Calculated properties

With HSE06 hybrid DFT, we obtain for ordered Rb0.5Na2.5As (space group Immm) (under biaxial strain of -1% in the (010) plane) a lattice parameter along the a axis of 4.939 Å, a b of 8.976 Å, a c-axis lattice parameter of 11.37 Å, a ρ_calc of 2.309 g/cm3, a nearest-neighbor distance averaged over all atoms of 3.018 Å and a distance from rubidium to the closest atom in its first coordination shell of 3.785 Å.

Calculations on Ga3Al4N3As4 (space group Imm2) with r2SCAN meta-GGA yield a lattice parameter along the a axis of 3.633 Å, a b of 3.662 Å, a c-axis lattice parameter of 35.56 Å, a ρ_calc of 4.624 g/cm3, a nearest-neighbor distance averaged over all atoms of 2.160 Å and a distance from aluminum to the closest atom in its first coordination shell of 2.010 Å.

Calculations on HfTiAsSb (space group P6_3mc) with r2SCAN meta-GGA yield a lattice parameter along the a axis of 3.864 Å, a c-axis lattice parameter of 13.04 Å, a ρ_calc of 8.333 g/cm3 and a nearest-neighbor distance averaged over all atoms of 2.703 Å.

In experiments on unstrained Ba3Sc2Cu2O5S2 (I4/mmm), a = 4.146 Å (powder XRD). Calculations on Ba3Sc2Cu2O5S2 (space group I4/mmm) (-0.5% biaxial strain in the (110) plane) with r2SCAN meta-GGA yield a lattice parameter along the a axis of 4.142 Å, a c-axis lattice parameter of 27.06 Å, a ρ_calc of 5.532 g/cm3, a nearest-neighbor distance averaged over all atoms of 2.309 Å, a distance from barium to the closest atom in its first coordination shell of 2.682 Å and a longest Ba–neighbour distance in the first coordination sphere of 3.070 Å.

With r2SCAN meta-GGA, we obtain for CrAu6In (space group P4/mmm) (no spin) a lattice parameter along the a axis of 4.309 Å, a c-axis lattice parameter of 7.521 Å, a ρ_calc of 16.04 g/cm3 and a nearest-neighbor distance averaged over all atoms of 2.825 Å.

With r2SCAN meta-GGA, we obtain for HfMo3Cr2N6 (space group P3m1) a lattice parameter along the a axis of 2.851 Å, a c-axis lattice parameter of 16.50 Å, a ρ_calc of 9.359 g/cm3 and a nearest-neighbor distance averaged over all atoms of 2.119 Å.

With r2SCAN meta-GGA, we obtain for LaRhSi2 (space group Cmcm) (uniaxial [010] strain of +1%) a lattice parameter along the a axis of 4.327 Å, a b of 17.13 Å, a c-axis lattice parameter of 4.182 Å, a ρ_calc of 6.385 g/cm3, a nearest-neighbor distance averaged over all atoms of 2.607 Å and a distance from silicon to the closest atom in its first coordination shell of 2.398 Å.

When YCuO2 (P63/mmc) is measured, a = 3.522, c = 11.42 Å (powder). Calculations on 2H-YCuO2 (space group P6_3/mmc) with HSE06 hybrid DFT yield a lattice parameter along the a axis of 3.522 Å, a c-axis lattice parameter of 11.41 Å, a ρ_calc of 4.999 g/cm3, a nearest-neighbor distance averaged over all atoms of 1.938 Å, a distance from copper to the closest atom in its first coordination shell of 1.825 Å and a longest Cu–neighbour distance in the first coordination sphere of 1.825 Å.